First-principles data

[PET-OMAD-S (machine-learned potential)] VW7 [P4/mmm]: volume = 15 Å³/atom
[Hartree-Fock+SOC] Sn3N4 [Pnma]: volume = 13 Å³/atom
[PET-MAD-S 1.6 (machine-learned potential)] TaVWSi6 [Fmm2]: volume = 13 Å³/atom
[SevenNet-l3i5 (machine-learned potential)] CaHOF [R3m]: volume = 14 Å³/atom
[r2SCAN+SOC] Cu3Au-type Pt3In: volume = 16 Å³/atom [measured: volume = 15.86 Å³/atom (diffraction)]
[LDA] IrO2 [P42/mnm], -1% uniaxial strain along [110]: volume = 10 Å³/atom [measured: unstrained IrO2 (P42/mnm): volume = 10.68 Å³/atom (diffraction)]
[HSE06] YPt3Ga4 [P4/mmm]: volume = 18 Å³/atom
[GGA-PBEsol] ordered PbSe0.5Te0.5 [P-6m2]: volume = 38 Å³/atom
[GGA-PBEsol] ZrNbWN3 [P-3m1]: volume = 11 Å³/atom
[PET-OMAD-S (machine-learned potential)] Si5C [P3m1]: volume = 17 Å³/atom
[LDA] K4Br2IClF4 [Amm2]: volume = 22 Å³/atom
[PET-MAD-S 1.6 (machine-learned potential)] GeSi9C2 [Pmm2], +2.4% uniaxial strain along [100]: volume = 17 Å³/atom
[SCAN+rVV10] Ta4Cr3 [P6/mmm]: volume = 15 Å³/atom
[GGA-PBEsol] Ta2P3 [P-6m2]: volume = 16 Å³/atom
[r²SCAN] HfIrCu [Cmcm]: volume = 16 Å³/atom
[HISS+SOC] TiAuIn2 [P4/mmm]: volume = 19 Å³/atom
[HSE06] Ti2VSi3 [Amm2], under an applied pressure of 12 GPa: volume = 13 Å³/atom
[GGA-PBEsol] Ca2CuZn3 [R-3m]: volume = 18 Å³/atom
[HSE06] NbAlN2 [I41/amd]: volume = 10 Å³/atom
[r²SCAN] ScPdCu4 [F-43m]: volume = 13 Å³/atom
[LDA] MgZnCuInS4 [I-4]: volume = 20 Å³/atom
[r2SCAN+rVV10] BeC2 [P42/mnm]: volume = 10 Å³/atom
[HSE06] SnB2TiS6 [R-3], (0001) biaxial strain, ε = +0.5%: volume = 20 Å³/atom
[PET-OMat-S (machine-learned potential)] Al6PAs2Sb3 [P3m1]: volume = 26 Å³/atom
[PBEsol+U] MgMoN2 [P63/mmc]: volume = 10 Å³/atom [measured: volume = 9.68 Å³/atom (298 K, diffraction)]
[PET-OMat-S (machine-learned potential)] In2AlSb3 [C2221]: volume = 34 Å³/atom
[r²SCAN] SrCu2Al [C2/m]: volume = 21 Å³/atom
[WC] AlBN2 [Pmc21], under an applied pressure of 6 GPa: volume = 8 Å³/atom
[optB88-vdW] Cs2SrCdCl6 [Fm-3m]: volume = 33 Å³/atom
[GGA-PBEsol] Ba2Rh [P63mc]: volume = 40 Å³/atom
[HSE06] GaAl3PBi3 [Cm]: volume = 29 Å³/atom
[LAK] CaNiAlSi2 [I-4m2]: volume = 17 Å³/atom